| Crystal | Symmetry | System | Theory | Remark | Result | lab value |
|---|---|---|---|---|---|---|
| hafnium zirconate (HfZrO<sub>4</sub>) | P-4m2, #115 | +1.5% biaxial strain in the (001) plane | SevenNet-0 (machine-learned potential) | - | average volume per atom 12 Å^3/atom | - |
| CHfN<sub>2</sub>Zr<sub>2</sub> | P3m1, #156 | -3% biaxial strain in the (11-20) plane | PBE+rVV10L | - | density of electronic states g(E) within roughly 0.2 eV on either side of the Fermi level 0.275 states/eV per atom | - |
| GeSi4C5 | R3m | - | DFT (LDA) | doubtful: it includes the strain energy of another functional's geometry | enthalpy of formation 0.6 eV per atom | - |
| CuS | F-43m | - | DFT-PBEsol | - | average volume per atom 17 Å^3/atom | CuS (P63/mmc): volume = 17.04 Å³/atom (diffraction) |
| Al<sub>4</sub>AsP<sub>3</sub> | I-42m, #121 | - | rSCAN | - | polycrystalline shear wave velocity 4.299 km/s; θ<sub>D</sub> from elastic constants 515.1 K | - |
| AlIn<sub>3</sub>O<sub>6</sub> | R3, #146 | -1.6% biaxial strain in the (0001) plane | DFT-PBE | - | calculated lowest direct bandgap 1.837 eV | - |
| nickel monosilicide (NiSi) | Pmmn, #59 | -4.5% uniaxial strain along [001] | DFT-PBEsol | - | calculated E<sub>g</sub> 0.0 eV | unstrained NiSi (Pnma): band gap = 0 eV (metallic, no gap) |
| HfO<sub>6</sub>Pb<sub>2</sub>Zr | I4mm, #107 | - | DFT-PBE | doubtful: it includes the strain energy of another functional's geometry | enthalpy of formation -2.6 eV per atom | - |